Q: What does the study of adsorption in HSE06 (starting from r2SCAN's structures) give for the (001) facet of CuGeAsTe (space group C2/m, #12)?
A: The E_ads of COOH (HSE06) is -0.62 eV, the E_ads of HCOO (HSE06) is -0.55 eV and the ΔEad(COOH) − ΔEad(HCOO) from hybrid DFT (HSE06) is -0.08 eV.

Task: estimate the r2SCAN+U result for dibarium titanate (space group P2_1/c, #14).
Answer: calculated min. direct gap 4.90 eV

Task: estimate the r²SCAN result for dicobalt phosphide (space group Fm-3m, #225).
Answer: average volume per atom 11.1 Å3/atom
Experiment gives Co2P (Pnma) a volume of 10.92 Å³/atom (diffraction).

Q: What does r²SCAN give for B2 TaW?
A: The calculated band gap is 0.00 eV.

Task: estimate the r²SCAN result for Li5GaGe2O8 (space group P2_1, #4).
Answer: K0 80 GPa

Task: estimate the r²SCAN result for BaAl2C2 (space group P2_1/m, #11).
Answer: mass per unit volume 4.38 g/cm3, energy above the convex hull of competing phases 42 meV/atom and E_coh 5.07 eV atom⁻¹

Q: What does r²SCAN give for HoNi4Zn (space group F-43m, #216)?
A: The average volume per atom is 13.2 Å3/atom.

Task: estimate the r²SCAN result for Sc4Os3In (space group Cmmm, #65).
Answer: net magnetization 0.00 μB/atom

Q: What does HSE06 give for LaMn3(IO3)(SeO3)7 (space group P1, #1)?
A: The average volume per atom is 16.4 Å3/atom.

Q: What does r2SCANh give for TlAgZn7Be7S16 (space group Cm, #8)?
A: The net magnetization is 0.00 μB/atom.

Q: What does r2SCAN+rVV10 give for InPa2O6 (space group P21/m) (no spin)?
A: The average volume per atom is 14.1 Å3/atom.

Q: What does r²SCAN give for the (111) facet of Tl2Co2O7 (space group Fd-3m, #227)?
A: The specific surface energy is 0.92 J/m2.

Task: estimate the r2SCAN with the RPA's correction result for the V_O⁰ defect in zinc pyroarsenate (space group C2/c, #15).
Answer: RPA-corrected oxygen vacancy formation energy 2.36 eV

Q: What does r²SCAN give for dititanium monoxide (space group P4_2/mnm, #136)?
A: The formation energy is -1.93 eV atom⁻¹.

Task: estimate the rev-vdW-DF2 result for Ta4NbRe2Se2 (space group I4/mmm, #139).
Answer: formation energy -0.37 eV atom⁻¹

Task: estimate the r²SCAN result for the V_Se⁰ defect in K2Sc3InSe6 (space group C2/m, #12) (Se-rich regime).
Answer: formation energy 3.91 eV

Task: estimate the r2SCAN+U result for YCuO3 (space group Pnma, #62).
Answer: net magnetization 0.00 μB/atom

Task: estimate the r2SCAN+rVV10, with faces that a learned potential relaxed and DFT didn't result for RbSi5P3 (space group Pmmn).
Answer: E_form of a 5 nm particle from MLFF-relaxed slabs not re-relaxed in DFT -0.141 eV atom⁻¹

Task: estimate the r2SCAN+rVV10 result for MgMoN2 (space group P6_3/mmc, #194).
Answer: average volume per atom 9.6 Å3/atom
Measurements on it find a volume of 9.68 Å³/atom (298 K, diffraction).

Q: What does r2SCAN+rVV10 give for the (101) facet of Cu2HfI6 (space group P2_1/c, #14) (remark: perhaps lowered by a distortion)?
A: The specific surface energy is 0.22 J/m2.

Q: What does r2SCAN+rVV10 give for Cu5Te4 (space group R-3m, #166)?
A: The average volume per atom is 21.4 Å3/atom.

Task: estimate the r²SCAN result for CsTa18Nb4S4 (space group P4/mmm, #123).
Answer: K0 101 GPa

Task: estimate the r2SCAN+rVV10 result for a neutral Te vacancy in Sr6Mg2As2Te5 (space group R-3m).
Answer: net magnetic moment of the vacancy supercell relative to the pristine supercell 0.00 μB

Task: estimate the r2SCAN+rVV10 result for Sc5Se6S2 (space group P21).
Answer: formation energy -1.87 eV atom⁻¹

Task: estimate the HSE06 result for ordered Ba2Hf0.5Ti0.5Se2S2 (space group Cmmm, #65).
Answer: calculated min. direct gap 0.89 eV and calculated E_gap with SO coupling 0.79 eV

Q: What does r²SCAN give for the (111) surface of PdSn2 (space group P4/mbm)?
A: The E_vac − EF is 4.42 eV.

Q: What does r2SCAN+rVV10 give for the (010) facet of Hf2Zr4AgHg (space group Pmmm, #47)?
A: The specific surface energy is 2.04 J/m2.

Task: estimate the r2SCAN+rVV10 result for Tl4TiO4 (space group I4_1/a, #88).
Answer: K0 12 GPa

Q: What does r²SCAN give for Mn3GaGe4 (space group P-4n2, #118) (remark: the magnetic order is undecided)?
A: The net magnetization is 0.03 μB/atom.

Q: What does r²SCAN give for beta-zirconium(IV) molybdate?
A: The hole polaron level above the VBM is 1.63 eV and the EST (hole) is 0.53 eV.

Q: What does r2SCAN+rVV10 give for LiLa3SnTe3 (space group Pm-3m)?
A: The mass per unit volume is 5.69 g/cm3, the energy above the convex hull of competing phases is 21 meV/atom, the E_coh is 4.68 eV atom⁻¹ and the Fermi-level density of states is 0.05 per eV per atom.

Task: estimate the r²SCAN result for alpha-aluminium arsenate.
Answer: formation energy -2.17 eV atom⁻¹
When it is measured, the formation enthalpy is -1431.1 kJ/mol (298.15 K).